With DFT-PBE, we obtain for MgSiO3 ilmenite (+3% biaxial strain parallel to (0001)) a calculated band gap of 5.3 eV. Experimentally, unstrained MgSiO3 (enstatite, Pbca) has a band gap of 8.8 eV (300 K, normal-incidence specular reflectance). With rSCAN, we obtain for cristobalite-like BPO4 a formation energy of -2.5 eV per atom. Calculations on Pb2Si3C5 (R3m) (on the lattice of Sn2Si3C5) with TPSS yield a calculated band gap of 0.0 eV. Calculations on the magnesium aluminum vanadium oxide Mg2AlVO6 (No. 9) with DFT-PBE yield a hole mass (harmonic mean over directions) of 3.011 m_e. Calculations on a nanosheet of magnesium cadmium chloride MgCdCl4 with PBE+D3 yield an ionization potential of 8.1 eV. With SevenNet-l3i5+D3(BJ) (machine-learned potential), we obtain for In2AlAsSb2 (No. 156) a lowest optical phonon at the zone centre (negative if imaginary) of 27.35 cm⁻¹. With optB88-vdW, we obtain for B2 TiRu (Pm-3m) a bulk modulus of 219 GPa. Calculations on the lutetium silver manganese oxide LuAg2MnO4 (No. 12) with SevenNet-0 (machine-learned potential) yield a volume of 14 Å³ per atom. Calculations on 4H-ZnSe with LAK yield a calculated band gap of 2.4 eV. In experiments on ZnSe (F-43m), the band gap is 2.58 eV (298 K). Calculations on the tungsten molybdenum telluride WMoTe4 (No. 164) (+2% axial strain along [0001] at fixed cross-section) with HSE06@PBE yield a calculated band gap of 1.1 eV. Calculations on Sr3Ti2ZrO9 (P4/mmm) with DFT-PBE yield a volume of 13 Å³ per atom. With PET-OMAD-S (machine-learned potential), we obtain for InAl2BP4 (No. 156) (uniaxial strain ε = -0.75% along [0001]) (remark: without LO-TO splitting) a highest zone-center phonon frequency of 682 cm⁻¹. Calculations on the tantalum niobium phosphide TaNb2P3 (No. 71) with DFT-PBE yield a density of states within about 0.2 eV of the Fermi level of 0.669 states/eV per atom. Calculations on MoFeSn intermetallic (No. 194) ((0001) biaxial strain, ε∥ = -3%, ε⊥ = 0) with SCAN yield a density of states within about 0.2 eV of the Fermi level of 0.482 states/eV per atom and a largest spin moment on one atom of 2.471 μB. Calculations on Pb2Si3C3Sn2 (No. 160) with DFT-r2SCAN yield a density of states within about 0.2 eV of the Fermi level of 0.219 states/eV per atom. Calculations on InGa2P3 (Cm) with PET-MAD-S 1.6+D3(BJ) (machine-learned potential) yield a volume of 22 Å³ per atom. With DFT-PBE, we obtain for rock-salt ZrN (Fm-3m) a volume of 12 Å³ per atom. In the lab, ZrN (Fm-3m) shows a volume of 11.99 Å³/atom (diffraction). With DFT-r2SCAN, we obtain for TlFeSi2O6 (No. 21) a net magnetic moment of 0.0 μB per atom. With DFT (LDA), we obtain for Ge3TiO8 (No. 10) (lattice fixed to that of Ge3SiO8) a calculated band gap of 1.5 eV. With DFT-PBEsol, we obtain for CdZn3SO3 (No. 6) (+0.75% biaxial strain parallel to (001)) a calculated band gap of 0.2 eV. Calculations on wurtzite AlN (P63mc) with HSEsol yield a calculated smallest direct gap of 5.809 eV. Experimentally, it has a band gap of 6.2 eV (wurtzite, 298 K). With PBE+D3(BJ), we obtain for ScB5N6 (No. 155) (pressure: 1 GPa) a lattice constant a of 4.620 Å, a lattice constant c of 18.07 Å, a density of 2.729 g/cm³, a mean distance to the nearest neighbour of 1.506 Å, a shortest distance from N to its first shell of neighbours of 1.382 Å and a longest distance from N to its first shell of neighbours of 1.542 Å. With DFT-r2SCAN, we obtain for stannite Cu2HgGeS4 (I-42m) (+2% biaxial strain in the (001) plane, other dimensions held) a calculated band gap of 0.1 eV. In the lab, unstrained Cu2HgGeS4 (high-temperature orthorhombic, Pmn21) shows a band gap of 1.6 eV. With DFT-PBE, we obtain for Ti2SeS (No. 44) (+1.5% biaxial strain parallel to (100)) a lattice constant a of 3.310 Å, a lattice constant b of 6.726 Å, a lattice constant c of 5.884 Å, a density of 5.243 g/cm³, a mean distance to the nearest neighbour of 2.542 Å and a shortest distance from Ti to its first shell of neighbours of 2.534 Å. With GLLB-SC, we obtain for the magnesium zinc oxide MgZnO2 (No. 156) (-1% biaxial strain parallel to (10-10)) a mean electron effective mass of 0.33 electron masses. Calculations on SiGe (No. 8) ((010) biaxial strain, ε∥ = +1.6%, ε⊥ = 0) with DFT-PBE yield a lowest optical phonon at the zone centre (negative if imaginary) of 90.45 cm⁻¹. With vdW-DF, we obtain for HfTiO4 (P-4m2) (remark: doubtful) a mean electron effective mass of 1.04 electron masses. Calculations on Zr2TaNb2N5 (Imm2) with DFT-r2SCAN yield a formation energy of -1.5 eV per atom. Calculations on the copper aluminum telluride CuAlTe2 (No. 38) with r2SCAN+D3(BJ)-ATM yield a density of states within about 0.2 eV of the Fermi level of 0.211 states/eV per atom and a mean Fermi velocity of 9.192 10⁵ m/s. With DFT-PBE, we obtain for the iron vanadium oxide FeVO4 (No. 65) (pressure: 15 GPa) a net magnetic moment of 0.3 μB per atom. Calculations on Pd2Ge (P63/mmc) (on the lattice of Co2Ge) with DFT-PBE yield a mean distance to the nearest neighbour of 2.374 Å and a mean distance from the Pd site to its first shell of neighbours of 2.569 Å. Calculations on a nanosheet of As2Te3 (uniaxial ε = +1.5% along the shortest lattice translation) with DFT-r2SCAN yield an electron affinity of 4.3 eV.